Computed values

6R-Se₂Ta ([11-20] axis strained uniaxially by +0.5%) was studied in rVV10, where its volume equals 22.7 Å³ per atom. In the lab, unstrained Se2Ta (P63/mmc) shows a volume of 21.58 Å³/atom (diffraction).

Within r2SCAN, tetragonal InPSn (space group I4mm) is found to have a computed band gap of 0.00 eV.